Calculated properties

Within PBEsol, cubic CaRuO3 (Pm-3m) is found to have a volume of 12 Å³/atom. In experiments on CaRuO3 (Pnma), the volume is 11.29 Å³/atom (diffraction).

GeSi3C6 (Cm) (-2.4% biaxial strain in the (010) plane) was studied in r²SCAN, where its volume equals 9 Å³/atom.

Tl₃ClBr₂ (P6̄m2) was studied in PBE, where its volume equals 37 Å³/atom.

ZrTi3O8 (P2) (+1.6% uniaxial strain along [001]) was studied in r²SCAN, where its volume equals 11 Å³/atom.

Within PET-MAD-S 1.6 (machine-learned potential), cuprite Cu₂O ((111) in-plane biaxial strain of +2%) is found to have a volume of 13 Å³/atom. Experimentally, unstrained Cu2O (Pn-3m) has a volume of 12.96 Å³/atom (diffraction).

dhcp Al was studied in PBEsol, where its volume equals 16 Å³/atom. Experimentally, Al (Fm-3m) has a volume of 16.41 Å³/atom (diffraction).

Within revTPSS, MgBNi₃ (Pm3̄m) is found to have a volume of 11 Å³/atom.

zirconium hafnium oxide (Zr₂HfO₆) (I4/mmm) (at 6 GPa) was studied in r²SCAN, where its volume equals 11 Å³/atom.

Within AM05, SnGeTe₂ (P4/mmm) ((001) in-plane biaxial strain of +2%) is found to have a volume of 30 Å³/atom.

CuPt-ordered AlGaAs₂ (-4.5% uniaxial deformation along [0001]) was studied in PBEsol, where its volume equals 22 Å³/atom.

Within MACE-MPA-0+D3(BJ) (machine-learned potential), B₃N₂P (Cm) (-2.4% uniaxial deformation along [010]) (remark: doubtful: it relaxed to a cell whose proportions differ from the given one's by over 8%) is found to have a volume of 7 Å³/atom.

barium calcium titanium oxide (Ba₂CaTi₃O₉) (P3̄m1) was studied in PBEsol, where its volume equals 12 Å³/atom.

wurtzite GaN (P63mc) (+2.4% biaxial strain in the (10-10) plane) was studied in PBE, where its volume equals 12 Å³/atom. In experiments on unstrained GaN (P63mc), the volume is 11.52 Å³/atom (diffraction).

GeSiO₄ (Pmn2₁) was studied in PET-OMat-S+D3(BJ) (machine-learned potential), where its volume equals 9 Å³/atom.

the Ir-Fe compound IrFe (R3̄m) was studied in PBEsol, where its volume equals 13 Å³/atom.

gallium aluminum nitride (GaAlN₂) (P3m1) was studied in LDA, where its volume equals 11 Å³/atom.

the Li-Pb-Sn compound Li₂PbSn (P4/mmm) (-1.5% uniaxial deformation along [110]) was studied in PBE, where its volume equals 21 Å³/atom.

Within SevenNet-l3i5 (machine-learned potential), Cs4F2ICl (P4/mnc) is found to have a volume of 39 Å³/atom.

spinel Al₂CdS₄ was studied in optB88-vdW, where its volume equals 20 Å³/atom. Experimentally, Al2CdS4 (I-4) has a volume of 22.82 Å³/atom (diffraction).

scandium gallium aluminum oxide (ScGaAl₂O₆) (Cm) was studied in PBEsol, where its volume equals 11 Å³/atom.

Within LDA, litharge (PbO) ((001) in-plane biaxial strain of +2.25%) is found to have a volume of 19 Å³/atom. As measured, unstrained PbO (P4/nmm) has a volume of 19.67 Å³/atom (182 K, diffraction).

Within PBEsol+U, sodium gadolinium oxide (NaGdO₂) (I4₁/amd) is found to have a volume of 14 Å³/atom. In the lab, NaGdO2 (I41/amd) shows a volume of 14.28 Å³/atom (diffraction).

Within AM05, strontium hafnium oxide (SrHfO₃) (Imma) (-0.5% uniaxial deformation along [100]) is found to have a volume of 14 Å³/atom.

Within PET-OMAD-S (machine-learned potential), Ta2O5 (Cmmm) is found to have a volume of 14 Å³/atom. In the lab, Ta2O5 (Pmmm) shows a volume of 12.73 Å³/atom (diffraction).

SnGeN2 (Ima2) was studied in r²SCAN, where its volume equals 14 Å³/atom.

Within GFN1-xTB (tight binding), B₂NAs (C2/m) is found to have a volume of 10 Å³/atom.

Within PBE, praseodymium vanadium tin germanide (Pr₄V₇Sn₂Ge₄) (C2/m) is found to have a volume of 21 Å³/atom.

CdHgSeTe (P3m1) was studied in WC, where its volume equals 31 Å³/atom.

cadmium zinc oxide (CdZnO₂) (P3m1) was studied in WC, where its volume equals 14 Å³/atom.

Mg₂AsBr (R3m) (at 8 GPa) was studied in PBE+D3(BJ), where its volume equals 23 Å³/atom.

strontium palladium zinc oxide (Sr₂PdZnO₄) (P4/mmm) was studied in SevenNet-0 (machine-learned potential), where its volume equals 18 Å³/atom.

the Ba-Sn compound Ba₂Sn₃ (Immm) ((010) in-plane biaxial strain of -0.8%) was studied in PBEsol, where its volume equals 34 Å³/atom.